{"compound": "rhodium(IV) oxide", "space_group": "P4_2/mnm", "system": "under biaxial strain of -1.5% in the (110) plane", "method": "PBEsol+SOC", "computed band gap [eV]": 0.00}
{"compound": "TiAu", "space_group": "P4/nmm", "system": "on the lattice of TiCu", "method": "r²SCAN", "computed band gap [eV]": 0.00}
{"compound": "B2NP", "space_group": "Cm", "system": "+1.5% [010] uniaxial strain", "method": "GFN1-xTB (tight binding)", "computed band gap [eV]": 0.00}
{"compound": "Ni2Ga3", "space_group": "P-3m1", "system": "+2% biaxial strain in the (0001) plane, other dimensions held", "method": "r²SCAN", "computed band gap [eV]": 0.00}
{"compound": "In3STe2", "space_group": "P-3m1", "system": "with the lattice vectors of Pb3STe2", "method": "GGA-PBE", "computed band gap [eV]": 0.00}
{"compound": "CdZnS2", "space_group": "P-4m2", "system": "at 2 GPa", "method": "HSE06@PBE", "computed band gap [eV]": 2.61}
{"compound": "anduoite (ruthenium diarsenide)", "system": "under biaxial strain of -1.5% in the (100) plane", "method": "GGA-PBE", "computed band gap [eV]": 0.33, "experiment": "unstrained RuAs2 (Pnnm): band gap = 0.69 eV (powder, temperature-dependent resistivity)"}
{"compound": "AgCu2Al", "space_group": "P-6m2", "system": "with the lattice vectors of AgCu2Sn", "method": "GGA-PBE", "computed band gap [eV]": 0.00}
{"compound": "TiNb2C", "space_group": "P63/mmc", "method": "GGA-PBE", "computed band gap [eV]": 0.00}
{"compound": "ordered Sr0.5Ca0.5Mg2Sb2", "space_group": "C2/m", "method": "LDA", "computed band gap [eV]": 0.76}
{"compound": "CsS2", "space_group": "I4/mmm", "method": "revPBE", "computed band gap [eV]": 0.00}
{"compound": "wurtzite AlN", "space_group": "P63mc", "method": "TPSS", "computed band gap [eV]": 4.15, "experiment": "band gap = 6.0 eV (wurtzite, 300 K)"}
{"compound": "antifluorite dimagnesium stannide", "space_group": "Fm-3m", "system": "P = 3 GPa", "method": "GGA-PBE", "computed band gap [eV]": 0.00, "experiment": "Mg2Sn (antifluorite, Fm-3m) at ambient pressure: band gap = 0.21 eV (298 K)"}
{"compound": "TaNb2N3", "space_group": "P-62m", "system": "with the lattice vectors of TaW2N3", "method": "GGA-PBEsol", "computed band gap [eV]": 0.00}
{"compound": "NbGa3", "space_group": "I4/mmm", "system": "under biaxial strain of +1.5% in the (001) plane", "method": "r²SCAN", "computed band gap [eV]": 0.00}
{"compound": "sphalerite (zinc monosulfide)", "method": "HSE06@PBE", "computed band gap [eV]": 3.39, "experiment": "band gap = 3.54 eV (β, 300 K)"}
{"compound": "KLiTe", "space_group": "P4/nmm", "system": "+2% uniaxial strain along [001]", "method": "mBJ", "computed band gap [eV]": 3.94}
{"compound": "zinc telluride", "space_group": "F-43m", "system": "under biaxial strain of +1% in the (111) plane", "method": "GW (G₀W₀@PBEsol)", "computed band gap [eV]": 2.08, "experiment": "unstrained ZnTe (zinc blende, F-43m): band gap = 2.25 eV"}
{"compound": "Ruddlesden-Popper dibarium stannate", "space_group": "I4/mmm", "system": "+0.8% [001] uniaxial strain", "method": "optB88-vdW", "computed band gap [eV]": 2.23}
{"compound": "AlCu", "space_group": "P4/nmm", "method": "rev-vdW-DF2", "computed band gap [eV]": 0.00, "experiment": "AlCu (C2/m): band gap = 0 eV (metallic, no gap)"}
{"compound": "B1 lutetium monosulfide", "method": "r²SCAN", "computed band gap [eV]": 0.00}
{"compound": "LaAgSb2", "space_group": "P4/nmm", "method": "LDA", "computed band gap [eV]": 0.00, "experiment": "band gap = 0 eV (a metal, no gap)"}
{"compound": "LaAuGe", "space_group": "P63mc", "system": "+0.8% uniaxial strain along [0001]", "method": "GGA-PBEsol", "computed band gap [eV]": 0.00}
{"compound": "aluminium orthophosphate", "space_group": "I-4", "method": "AM05", "computed band gap [eV]": 5.84, "experiment": "AlPO4 (phase not stated): optical gap = 8.1 eV"}